As measured, TaP (I41md) has a band gap of 0 eV (metallic, no gap). Within r2SCAN, cubic tantalum monophosphide (Fm-3m, cubic) is found to have a computed band gap of 0.00 eV.
KCaBi (Pnma) was studied in an optimally tuned hybrid with spin-orbit coupling, where its computed band gap equals 1.44 eV.